cubic Mn₂CoAl [F-43m], (110) plane strained biaxially by -1.5% | PBEsol (remark: doubtful) | computed energy gap: 0.00 eV
tetragonal Lu₂SiO₅ [I4₁/amd] | mBEEF | computed direct band gap: 3.994 eV; vs experimental value: Lu2SiO5 (C2/c): optical gap = 6.6 eV (8 K)
monoclinic MoTeS₄ [P2/m], (100) plane strained biaxially by +2% | rVV10 (remark: doubtful: it relaxed to a cell whose proportions differ from the given one's by over 8%) | near-Fermi-level density of states (DOS, window half-width ≈ 0.2 eV): 0.542 states/eV per atom | spin polarization near the Fermi level: -10.01 % | maximum local spin moment: 0.448 μ_B | E_strained − E_unstrained: 7.399 meV per atom | half-trace of the in-plane stress tensor (compression negative): 2.521 GPa
monoclinic Ca₂V₂O₇ [C2/m] | r2SCAN | lowest zone-center optical phonon frequency (negative if imaginary): 119.4 cm^-1 | mean clamped-ion dielectric constant: 3.487 | long-wavelength index of refraction (isotropic average): 1.867
Hf2ZrTiO8 [Cmm2], -1.2% biaxial strain in the (001) plane | HSE06 | computed energy gap: 4.36 eV
Ga2SeTe2 [Imm2], +1% biaxial strain in the (001) plane | PBEsol | lowest zone-center optical phonon frequency (negative if imaginary): 44.82 cm^-1
orthorhombic MoNi₂ [Cmcm], using the MoRh₂ cell parameters | r2SCAN | near-Fermi-level density of states (DOS, window half-width ≈ 0.2 eV): 0.917 states/eV per atom
orthorhombic RuNO₂F₆ [Cmmm], under an applied pressure of 6 GPa | r2SCAN+D3(BJ) | a-axis length: 6.197 Å | cell length b: 6.610 Å | cell parameter along the c axis: 5.336 Å | volumetric mass density: 3.967 g/cm3 | ⟨dNN⟩: 1.632 Å
orthorhombic Nb₄Au [Fmmm] | r2SCAN | near-Fermi-level density of states (DOS, window half-width ≈ 0.4 eV): 0.900 states/eV per atom | frequency of the highest optical mode at Γ in the computed cell: 237.4 cm^-1
orthorhombic CoCuPd₈ [Cmmm] | r2SCAN | volumetric mass density: 11.30 g/cm3 | ⟨dNN⟩: 2.663 Å | a-axis length: 3.915 Å | cell length b: 18.67 Å | cell parameter along the c axis: 3.917 Å | average distance from the Pd site to its 12 nearest neighbors: 2.747 Å
CdHg4S3Te2 [R3m] | PET-MAD-S 1.6 (machine-learned potential) | V/N: 29.6 A^3/atom
tetragonal EuSi₂ [I4/mmm] | PBEsol | volumetric mass density: 5.150 g/cm3 | ⟨dNN⟩: 2.448 Å | a-axis length: 4.108 Å | cell parameter along the c axis: 7.954 Å | average distance from the Si site to its first coordination shell: 2.245 Å; vs experimental value: EuSi2 (phase not stated): density = 5.46 g/cm³ (298 K, tetragonal crystals)